Computed values

We ran RS-DDH on AlBAs2 (#115) (+1.5% equibiaxial strain in (001)) and found that its computed direct gap E_g,dir is 1.145 eV.
We ran r²SCAN+D4 on ordered Mg0.8Zn0.2Se (#160) and found that its computed direct gap E_g,dir is 2.537 eV.
We ran DD-RSH-CAM on ScWN3 (#40) and found that its computed direct gap E_g,dir is 3.078 eV.
We ran r²SCAN+D4 on beta-indium(II) selenide (under uniaxial strain of +1% in the [11-20] direction) and found that its computed direct gap E_g,dir is 0.813 eV. Experimentally, unstrained InSe (P63/mmc) has a band gap of 1.34 eV (12 K, photoluminescence).